Calculated properties

LiTlCaO3 (space group P2_1/m)
functional: HSE06
theoretical smallest direct gap: 2.70 eV
theoretical Eg (with SOC): 2.36 eV
theoretical spin-orbit-corrected direct band-gap energy: 2.70 eV

Rb2PaOCl5 (space group I4mm)
functional: r2SCAN+rVV10
theoretical smallest direct gap: 3.63 eV
theoretical Eg (with SOC): 3.34 eV

CrSe2 (space group R3m)
functional: HSE06
theoretical smallest direct gap: 0.71 eV
expt.: CrSe2 (1H (trigonal prismatic) monolayer, P63/mmc): band gap = 0.75 eV (monolayer, film, nanostructure, scanning tunneling spectroscopy)

KCr(SO4)2 (space group P-3)
functional: HSE06
theoretical smallest direct gap: 5.06 eV

C2H3ON5 (space group P2_1/m)
functional: HSE06
theoretical smallest direct gap: 5.25 eV
theoretical Eg (with SOC): 5.22 eV

AgHgPS3 (space group Cc)
functional: HSE06
theoretical smallest direct gap: 2.23 eV
theoretical Eg (with SOC): 2.00 eV
theoretical spin-orbit-corrected direct band-gap energy: 2.23 eV

MgInRhO4 (space group P4_122)
functional: HSE06
theoretical smallest direct gap: 2.88 eV
theoretical Eg (with SOC): 2.62 eV

NpTaO4 (space group P2/c)
functional: r²SCAN
theoretical smallest direct gap: 1.15 eV
theoretical Eg (with SOC): 0.86 eV

C12H14CuO7P2 (space group C2/c)
functional: r2SCAN+rVV10
theoretical smallest direct gap: 1.39 eV

PaTiI6 (space group P-31m)
functional: HSE06
theoretical smallest direct gap: 2.12 eV

C13H10CrO5 (space group P-1)
functional: HSE06
theoretical smallest direct gap: 3.21 eV
theoretical Eg (with SOC): 3.19 eV

CsLaIn2Br6 (space group R3)
functional: HSE06
theoretical smallest direct gap: 4.03 eV
theoretical Eg (with SOC): 3.72 eV

LiBaYTe3 (space group Cmcm)
functional: HSE06
theoretical smallest direct gap: 1.78 eV
theoretical Eg (with SOC): 1.28 eV
theoretical spin-orbit-corrected direct band-gap energy: 1.63 eV

Ni2MnTi3(PO4)6 (space group R3)
functional: HSE06
theoretical smallest direct gap: 2.16 eV

BaMgCdBi2 (space group P3m1)
functional: HSE06
theoretical smallest direct gap: 0.25 eV
theoretical Eg (with SOC): 0.00 eV

Rb3K5H8 (space group R-3m)
functional: HSE06
theoretical smallest direct gap: 3.99 eV
theoretical Eg (with SOC): 3.99 eV

orthorhombic CsPbBr3
functional: HSE06
theoretical smallest direct gap: 2.64 eV
theoretical Eg (with SOC): 1.50 eV
theoretical spin-orbit-corrected direct band-gap energy: 1.50 eV

MgAu2F8 (space group C2/m)
functional: HSE06
theoretical smallest direct gap: 3.76 eV
theoretical Eg (with SOC): 3.63 eV
theoretical spin-orbit-corrected direct band-gap energy: 3.69 eV

K3Sr2UO6 (space group C2/m)
functional: HSE06
theoretical smallest direct gap: 3.96 eV

Ba2EuB6O12 (space group R-3)
functional: HSE06
theoretical smallest direct gap: 2.21 eV

Na3AsSO3·7H2O (space group P2_1)
functional: HSE06
theoretical smallest direct gap: 5.10 eV
theoretical Eg (with SOC): 5.09 eV

CaAlCmO4 (space group I4mm)
functional: r²SCAN
theoretical smallest direct gap: 3.49 eV

Cs3K2AgSb2 (space group R-3m)
functional: HSE06
theoretical smallest direct gap: 2.12 eV
theoretical Eg (with SOC): 1.59 eV
theoretical spin-orbit-corrected direct band-gap energy: 1.95 eV

KVPO4·H2O (space group Pmn2_1)
functional: r2SCAN+U
theoretical smallest direct gap: 2.89 eV